Calculated properties

Within DFT (PBEsol), C15 HoPt$_2$ is found to have a lattice parameter a of 7.588 Å. When it is measured, a = 7.586 Å (diffraction).
Within r2SCAN meta-GGA, Au substituting for Zn in Zn2SbNi3O8 (R-3m) (1 in 4) (remark: not the ground state) is found to have a lattice parameter a of 5.920 Å, a c-axis length of 15.09 Å, a mean dopant–neighbour distance over the 4 closest atoms of 2.167 Å and a volumetric strain based on volume per atom of 2.309 %.